Q: What does DFT-r2SCAN give for ordered Sn₀.₁₂₅Si₀.₈₇₅ [#156]?
A: The unit-cell edge length a is 3.922 Å, the unit-cell parameter c is 13.04 Å, the theoretical density is 3.014 g/cm^3, the mean nearest-neighbour distance is 2.386 Å, the minimum first-shell coordination distance d_min of Si is 2.350 Å and the longest Si–neighbour distance in the first coordination sphere is 2.595 Å.

Task: estimate the r²SCAN+rVV10 result for AlI₄Y [#12].
Answer: unit-cell edge length a 15.51 Å, unit-cell parameter b 4.397 Å, unit-cell parameter c 8.087 Å, theoretical density 4.309 g/cm^3, mean nearest-neighbour distance 3.042 Å and average distance from Al to its 6 nearest neighbors 3.228 Å

Q: What does DFT-r2SCAN give for ordered ScSe₀.₅S₀.₅ [#160]?
A: The unit-cell edge length a is 3.685 Å, the unit-cell parameter c is 19.40 Å, the theoretical density is 4.388 g/cm^3, the mean nearest-neighbour distance is 2.609 Å and the minimum nearest-neighbour distance for Sc is 2.541 Å.

Q: What does DFT-r2SCAN give for B19 IrW [#51] (+1.6% (001) biaxial strain)?
A: The unit-cell edge length a is 4.528 Å, the unit-cell parameter b is 2.810 Å, the unit-cell parameter c is 4.779 Å, the theoretical density is 20.53 g/cm^3, the mean nearest-neighbour distance is 2.757 Å and the minimum first-shell coordination distance d_min of W is 2.757 Å.
In experiments on IrW (Pmma), a = 4.452, b = 2.76, c = 4.811 Å (diffraction, on the paper's own axes).

Task: estimate the DFT-r2SCAN result for keutschite (AgAsCu₂S₄).
Answer: unit-cell edge length a 5.530 Å, unit-cell parameter c 10.17 Å, theoretical density 4.676 g/cm^3 and mean nearest-neighbour distance 2.287 Å

Q: What does DFT-r2SCAN give for BaHfAs2O8 [C2/m]?
A: The unit-cell edge length a is 8.608 Å, the unit-cell parameter b is 5.567 Å, the unit-cell parameter c is 7.973 Å, the theoretical density is 5.170 g/cm^3 and the conventional unit cell angle β is 93.61 deg.

Q: What does DFT-r2SCAN give for ordered Cd₀.₅Mg₀.₅S [#31]?
A: The unit-cell edge length a is 4.080 Å, the unit-cell parameter b is 8.154 Å, the unit-cell parameter c is 5.764 Å, the theoretical density is 3.478 g/cm^3, the mean nearest-neighbour distance is 2.471 Å and the minimum first-shell coordination distance d_min of S is 2.445 Å.

Q: What does DFT-r2SCAN give for TlTaF6 [Fm-3m]?
A: The unit-cell edge length a is 9.430 Å, the theoretical density is 3.956 g/cm^3 and the mean nearest-neighbour distance is 2.020 Å.

Q: What does DFT-HSE06 give for O₂SnSr [#59]?
A: The unit-cell edge length a is 3.748 Å, the unit-cell parameter b is 6.111 Å, the unit-cell parameter c is 7.524 Å, the theoretical density is 4.593 g/cm^3 and the mean nearest-neighbour distance is 2.104 Å.

Task: estimate the DFT-r2SCAN result for Ca₄MgTe₅ [#166].
Answer: unit-cell edge length a 4.447 Å, unit-cell parameter c 54.63 Å, theoretical density 4.380 g/cm^3 and mean nearest-neighbour distance 3.132 Å

Task: estimate the DFT-r2SCAN result for Ba₄BiOSb [#107].
Answer: unit-cell edge length a 5.268 Å, unit-cell parameter c 18.86 Å, theoretical density 5.686 g/cm^3 and mean nearest-neighbour distance 3.035 Å

Task: estimate the DFT-PBEsol result for Mo₃N₄Ru [#164].
Answer: unit-cell edge length a 2.836 Å, unit-cell parameter c 11.22 Å, theoretical density 9.453 g/cm^3 and mean nearest-neighbour distance 2.133 Å

Task: estimate the r²SCAN+D3(BJ) result for Sb6S2Se2Te5 [C2/m].
Answer: unit-cell edge length a 21.42 Å, unit-cell parameter b 4.140 Å, unit-cell parameter c 10.49 Å, theoretical density 5.858 g/cm^3, mean nearest-neighbour distance 2.849 Å and conventional unit cell angle β 104.2 deg

Q: What does r²SCAN+rVV10 give for AlBN₂ [#7] (+1% strain applied along the [001] axis)?
A: The unit-cell edge length a is 3.115 Å, the unit-cell parameter b is 5.556 Å, the unit-cell parameter c is 4.796 Å, the theoretical density is 3.045 g/cm^3, the mean nearest-neighbour distance is 1.569 Å and the minimum first-shell coordination distance d_min of Al is 1.837 Å.

Q: What does DFT-HSE06 give for CN [Pnnm]?
A: The unit-cell edge length a is 3.912 Å, the unit-cell parameter b is 5.262 Å, the unit-cell parameter c is 2.357 Å, the theoretical density is 3.562 g/cm^3, the mean nearest-neighbour distance is 1.422 Å and the minimum first-shell coordination distance d_min of C is 1.422 Å.
In experiments on CN (Pnnm), a = 3.935 Å (single crystal, synchrotron single-crystal XRD, on the paper's own axes).

Q: What does DFT-HSE06 give for Ba₂CdO₆W [#87] (at 6 GPa)?
A: The unit-cell edge length a is 5.801 Å, the unit-cell parameter c is 8.296 Å, the theoretical density is 7.934 g/cm^3, the mean nearest-neighbour distance is 2.104 Å, the minimum first-shell coordination distance d_min of Cd is 2.233 Å and the longest Cd–neighbour distance in the first coordination sphere is 2.244 Å.